First-principles data

## L12 NbRh<sub>3</sub>, no spin
r2SCAN results
atomic volume: 14.4 Å³/atom
lab value: NbRh3 (Pm-3m): volume 14.34 Å³/atom (diffraction)

## Mg7NiO8 (P4/mmm), (112) surface
r²SCAN+U results
surface energy per unit area: 3.18 J/m2

## orthorhombic MgBe<sub>4</sub>Te<sub>5</sub> (Cmc2<sub>1</sub>, no. 36)
r²SCAN+rVV10 results
atomic volume: 24.3 Å³/atom

## rhombohedral NaZr<sub>2</sub>TaC<sub>2</sub>S<sub>2</sub> (R-3m, no. 166)
r2SCAN results
atomic volume: 15.3 Å³/atom

## tetragonal BaLa<sub>2</sub>ZnTe<sub>5</sub> (I4/mcm, no. 140)
HSE06 results
magnetization M: 0.00 μB per atom

## Sr3Ag2As3 (Cmcm)
r2SCAN results
calculated density: 5.41 g/cm^3
E<sub>coh</sub>: 3.43 eV per atom
electronic density of states at the Fermi level N(E<sub>F</sub>): 0.311 per eV per atom

## triclinic K<sub>7</sub>Ga<sub>9</sub>S<sub>16</sub> (P-1, no. 2)
r²SCAN+rVV10 results
G-modulus: 16 GPa
E-modulus: 41 GPa

## orthorhombic CoGa<sub>2</sub>Al(111) (Cmcm, no. 63)
r2SCAN results
workfunction: 4.33 eV

## monoclinic CsRbSc<sub>6</sub>Hf<sub>4</sub>N<sub>12</sub> (P2/m, no. 10)
PBEsol results
atomic volume: 12.8 Å³/atom

## orthorhombic KLiSiAs<sub>2</sub> (Fddd, no. 70)
r2SCAN results
G-modulus: 12 GPa
E-modulus: 31 GPa

## Mg12TiV5O18 (C2/m)
r²SCAN+U results
G-modulus: 124 GPa
E-modulus: 299 GPa

## cubic Sr<sub>4</sub>W<sub>3</sub>S<sub>7</sub> (Fm-3m, no. 225)
r2SCAN results
magnetization M: 0.00 μB per atom